Computed values

Crystal; Space group; System; Functional; Remark; Result; experiment
WReTe4; Pmmn; -; PET-OMat-S (machine-learned potential); doubtful: it includes the strain energy of another functional's geometry; heat of formation 0.0 eV per atom; -
monoclinic PbMoSe₃Te; Pm; -; LDA; -; average DOS within approximately ±0.2 eV of the Fermi level 0.671 states/eV per atom; -
monoclinic C₆HF₅O; Cc; uniaxial strain ∥ [100]: -3%, transverse dimensions constant; PBEsol0; -; theoretical bandgap 5.0 eV; -
monoclinic LiAlSiGeO₆; P2; +0.5% biaxial strain parallel to (010); PBEsol; -; "hole effective mass (harmonic mean over directions) 2.478 m₀; total energy per atom referenced to zero strain 0.229 meV atom⁻¹; ⟨σ∥⟩ (tension positive) 0.541 GPa"; -
cubic Cs₂InBiBr₆; Fm-3m; -1% biaxial strain parallel to (001); r2SCAN; -; effective mass of electrons 0.14 m₀; -
monoclinic MgPb₃S₄; C2/m; -; PET-OMat-S (machine-learned potential); -; heat of formation -0.7 eV per atom; -
monoclinic VF₄; P2₁/c; ferromagnetically ordered; r2SCAN+D3(BJ); -; mean atomic volume 12 Å3/atom; VF4 (P21/c): volume 12.83 Å³/atom (diffraction)
tetragonal K₂I₃BrF₂; I4mm; -; r2SCAN; -; "hole effective mass (harmonic mean over directions) 1.078 m₀; elastic constant C11 16.64 GPa; elastic constant C12 17.06 GPa; elastic constant C13 5.33 GPa; elastic constant C33 72.84 GPa"; -